Computed values

Crystal  Symmetry  System  Theory  Remark  ω_max(Γ) [1/cm]  experiment
chalcopyrite magnesium silicon nitride  -  -  GGA-PBE  without LO-TO splitting  850  MgSiN2 (wurtzite-derived orthorhombic, Pna21): highest zone-centre phonon 1026 cm⁻¹ (powder, Raman)
hafnium oxide  -  two-dimensional (2D) nanosheet, -1.2% biaxial strain in its plane  PET-MAD-S 1.6 (machine-learned potential)  without LO-TO splitting  573  -
NaCdSb  Pnma  +0.8% biaxial strain in the (001) plane  MACE-MPA-0 (machine-learned potential)  without LO-TO splitting  136  -
orthorhombic Ba2CaTi3O9  Cmm2  -  MACE-MPA-0 (machine-learned potential)  without LO-TO splitting  765  -